| crystal | space group | method | average volume per atom [Å³ per atom] | experiment |
|---|---|---|---|---|
| Ca-Ga compound Ca<sub>13</sub>Ga<sub>14</sub> | C2/m | DFT-r2SCAN | 23.9 | - |
| In-Ga-Bi compound In<sub>6</sub>GaBi<sub>4</sub> | P-6m2 | r2SCAN+rVV10 | 28.9 | - |
| SnP<sub>2</sub>H<sub>8</sub>Br<sub>6</sub> | Fm-3m | r2SCAN+rVV10 | 19.4 | - |
| Ba2Sr6Ca | C2/m | DFT-r2SCAN | 57.2 | - |
| Al2VO4(OH)3 | C2/m | DFT-r2SCAN | 10.6 | - |
| C6H8Ag5N3O11S2 | C2/m | r2SCAN+rVV10 | 10.7 | volume 11.37 Å³/atom (295 K, diffraction) |
| KYP2O7 | Cmcm | DFT-r2SCAN | 14.7 | - |
| calcium lanthanum vanadium oxide CaLa<sub>3</sub>VO<sub>8</sub> | Cmcm | DFT-r2SCAN | 15.7 | - |
| hafnium tantalum vanadium germanide Hf<sub>2</sub>TaVGe<sub>2</sub> | Immm | DFT-r2SCAN | 17.2 | - |
| sodium lanthanum sulfide NaLa<sub>5</sub>S<sub>8</sub> | I-4 | DFT-r2SCAN | 24.0 | - |
| Ta5Ni | C2/m | DFT-r2SCAN | 16.9 | - |
| Cr-Ni-Ir compound Cr<sub>2</sub>NiIr<sub>9</sub> | P4/mmm | DFT-r2SCAN | 13.7 | - |
| sodium lead indium chloride NaPbInCl<sub>4</sub> | P2<sub>1</sub>/m | r2SCAN+rVV10 | 28.6 | - |
| Eu-Ni-In compound EuNiIn<sub>2</sub> | Cmcm | DFT-r2SCAN | 22.1 | volume 22.41 Å³/atom (diffraction) |
| Zr2TiNi3PdAs4 | Pm | DFT-r2SCAN | 16.2 | - |
| MnH2S2 | C2/m | r2SCAN+rVV10 | 16.1 | - |
| Hf-Nb-In compound HfNbIn<sub>2</sub> | P4/mmm | DFT-r2SCAN | 20.3 | - |
| palladium uranium selenide PdUSe<sub>6</sub> | P-1 | r2SCAN+rVV10 | 24.7 | - |
| CaNiPt | Imma | DFT-r2SCAN | 16.8 | - |
| calcium gallium antimonide Ca<sub>5</sub>Ga<sub>2</sub>Sb<sub>6</sub> | Pbam | r2SCAN+rVV10 | 28.7 | - |
| W-Ni-Cu compound WNi<sub>5</sub>Cu<sub>2</sub> | I4/mmm | DFT-r2SCAN | 11.3 | - |
| Sc<sub>6</sub>Ge<sub>2</sub>SbTe<sub>3</sub> | C2/m | DFT-r2SCAN | 24.1 | - |
| lanthanum gallium phosphide La<sub>5</sub>Ga<sub>2</sub>P | Pnma | DFT-r2SCAN | 29.9 | - |
| CaPt<sub>2</sub>GeSi | P4/nmm | DFT-r2SCAN | 18.1 | - |